Simulation summary

Q: What does r²SCAN give for a monoclinic La2MnTiO6(111) slab (No. 14)?
A: The surface energy is 1.07 J m⁻².

Task: estimate the r²SCAN result for trinickel diborate kotoite.
Answer: average volume per atom 9.0 Å3/atom
As measured, it has a volume of 9.07 Å³/atom (diffraction).

Task: estimate the r²SCAN result for monoclinic Ag2TiO3 (silver metatitanate) (No. 15).
Answer: r2SCAN-calculated ε_inf 6.23

Q: What does r²SCAN give for CrNi6Zn (P4/mmm)?
A: The bulk modulus B is 195 GPa.

Q: What does r²SCAN give for double perovskite NaBa2IO6?
A: The formation energy from the elements is -2.04 eV per atom.

Q: What does r²SCAN+rVV10 give for orthorhombic Zr2Ga3 (No. 43)?
A: The magnetic moment is 0.00 Bohr magnetons per atom.

Task: estimate the r²SCAN+rVV10 result for an orthorhombic Zr3CBi(130) slab (No. 63).
Answer: surface energy 1.51 J m⁻²

Task: estimate the r²SCAN+rVV10 result for trigonal Bi2Mg4O9 (No. 165).
Answer: shear modulus 78 GPa and Young's modulus 198 GPa

Task: estimate the the study of doping limits (r²SCAN, against HSE06's band edges) result for spinel zinc indate (No. 227).
Answer: n-type doping limit (E_CBM − EF) -0.90 eV and p-type dopability limit above the valence band edge 2.04 eV

Task: estimate the r²SCAN result for tetragonal Fe2Be (No. 140).
Answer: shear modulus 116 GPa and Young's modulus 278 GPa

Task: estimate the r²SCAN result for a hexagonal Hf5NiSn3(10-10) slab (No. 193) (no spin).
Answer: surface energy 1.40 J m⁻²

Q: What does HSE06 with spin-orbit coupling give for tetragonal Mg2SnSiP4 (No. 82)?
A: The offset of the lowest direct bandgap above the fundamental bandgap (HSE06 hybrid functional with spin–orbit interaction) is 0.00 eV and the decrease in the HSE06 bandgap on including SOC is 0.01 eV.